{"formula": "TiTa2NbC4", "sg": "P4mm, tetragonal", "case": "(110)-oriented surface, 6.6 Å slab", "xc": "r2SCAN", "calculated electronic band gap [eV]": 0.00}
{"formula": "Rh3Ga2Al2", "sg": "R-3m, rhombohedral", "case": "(0001)-oriented surface, 6.7 Å slab", "xc": "HSE06", "calculated electronic band gap [eV]": 0.00}
{"formula": "γ-tellurium(IV) oxide", "experiment": "TeO2 (P41212): optical gap 3.5 eV", "xc": "HISS", "calculated electronic band gap [eV]": 4.85}
{"formula": "Mn2CoO6", "sg": "C2/m", "case": "sheet, 2 layers", "xc": "HSEsol", "remark": "not the ground state", "calculated electronic band gap [eV]": 2.56}
{"formula": "Sr2PdGa10", "sg": "I4/mmm, tetragonal", "case": "(101)-oriented surface, 12.9 Å slab", "xc": "r2SCAN", "calculated electronic band gap [eV]": 0.00}
{"formula": "Zr4CoNi", "sg": "I422, tetragonal", "case": "(100)-oriented surface, 12.7 Å slab", "xc": "HSE06", "calculated electronic band gap [eV]": 0.00}
{"formula": "HfZr3Pd4Ge4", "sg": "Cm", "xc": "r2SCAN", "calculated electronic band gap [eV]": 0.00}
{"formula": "Rh2Sn", "sg": "Pnma, orthorhombic", "case": "(001)-oriented surface, 16.0 Å slab", "xc": "PBEsol", "calculated electronic band gap [eV]": 0.00}
{"formula": "YAg2In", "case": "(110) film, about 10 Å thick", "xc": "PBEsol", "calculated electronic band gap [eV]": 0.00}
{"formula": "Hf2GaN", "sg": "P63/mmc", "case": "(10-10) surface, 8.3 Å film", "xc": "HSE06", "calculated electronic band gap [eV]": 0.00}
{"formula": "Pd3V2S8", "sg": "P-3m1, trigonal", "case": "freestanding sheet, 3-layer-thick film", "xc": "sX-LDA", "calculated electronic band gap [eV]": 1.99}
{"formula": "Pb4SnSe4Te", "sg": "Cm, monoclinic", "case": "(010)-oriented surface, 4.3 Å slab", "experiment": "bulk Pb4SnSe4Te (alloy, Fm-3m): band gap 0.14 eV (300 K, handbook value)", "xc": "LDA", "calculated electronic band gap [eV]": 1.27}
{"formula": "KPF6", "sg": "R-3", "case": "(11-20) surface, 14.6 Å film", "xc": "HSE12s", "calculated electronic band gap [eV]": 10.49}
{"formula": "MgZrAl", "sg": "P-62m", "case": "(10-10) surface, 6.8 Å film", "xc": "HSE06", "calculated electronic band gap [eV]": 0.00}
{"formula": "Fe7Ga3", "sg": "C2/m, monoclinic", "case": "(110)-oriented surface, 10.5 Å slab", "xc": "PBEsol", "calculated electronic band gap [eV]": 0.00}
{"formula": "HfAg", "case": "film, in (001) orientation,, thickness ~13 Å, Zr replacing the outermost Hf atoms", "xc": "HSE06", "calculated electronic band gap [eV]": 0.00}
{"formula": "platinum monoboride", "case": "film, in (100) orientation,, thickness ~8 Å, Co replacing the outermost Pt atoms", "xc": "HSE06", "calculated electronic band gap [eV]": 0.00}
{"formula": "GaAlS3", "sg": "R3c, rhombohedral", "xc": "GW (G₀W₀@PBE)", "calculated electronic band gap [eV]": 2.50}
{"formula": "Mg12Ag2AlGa", "sg": "Cmmm", "xc": "HSE06", "calculated electronic band gap [eV]": 0.00}
{"formula": "lithium azide", "sg": "R-3m, rhombohedral", "case": "(11-20)-oriented surface, 8.1 Å slab", "xc": "HSE06", "calculated electronic band gap [eV]": 4.98}
{"formula": "copper(II) tantalate", "sg": "P-1, triclinic", "case": "(100)-oriented surface, 3.6 Å slab", "experiment": "bulk CuTa2O6 (phase not stated): band gap 2.4 eV (approximate)", "xc": "HSE06", "remark": "not the ground state", "calculated electronic band gap [eV]": 3.28}
{"formula": "D03 WTa3", "xc": "MS-PBEl", "calculated electronic band gap [eV]": 0.00}
{"formula": "Co2NiAl5", "sg": "I4mm, tetragonal", "xc": "HSE12", "calculated electronic band gap [eV]": 0.00}
{"formula": "Ni3Fe", "sg": "P6_3/mmc, hexagonal", "case": "(0001)-oriented surface, 6.0 Å slab", "xc": "HSE06", "calculated electronic band gap [eV]": 0.00}
{"formula": "SrMgAg", "case": "(100) film, about 8 Å thick (on the ordered crystal's own axes), with Cu for the outermost Ag", "xc": "HSE06", "calculated electronic band gap [eV]": 0.00}
{"formula": "NiAu2", "sg": "C2/m, monoclinic", "case": "(001)-oriented surface, 20.1 Å slab", "xc": "HISS", "calculated electronic band gap [eV]": 0.00}
{"formula": "CaAu2Zn5", "sg": "Immm, orthorhombic", "case": "(100)-oriented surface, 9.5 Å slab", "xc": "PBEsol", "calculated electronic band gap [eV]": 0.00}
{"formula": "Ag8Al", "sg": "I4/mmm, tetragonal", "case": "(100)-oriented surface, 17.1 Å slab", "xc": "HISS", "calculated electronic band gap [eV]": 0.00}
{"formula": "MgSnP", "sg": "P4/nmm, tetragonal", "case": "(100)-oriented surface, 8.8 Å slab", "xc": "r²SCAN+SOC", "calculated electronic band gap [eV]": 0.00}
{"formula": "BaNiGa3", "sg": "I4mm, tetragonal", "case": "(100)-oriented surface, 4.4 Å slab", "xc": "r²SCAN+rVV10", "calculated electronic band gap [eV]": 0.00}
{"formula": "Fe3Ir", "sg": "Pmmn, orthorhombic", "case": "(100)-oriented surface, 8.0 Å slab", "xc": "HSE06", "calculated electronic band gap [eV]": 0.00}
{"formula": "Zr2CuZn6", "case": "(0001) film, about 11 Å thick (on the ordered crystal's own axes)", "xc": "PBEsol", "calculated electronic band gap [eV]": 0.00}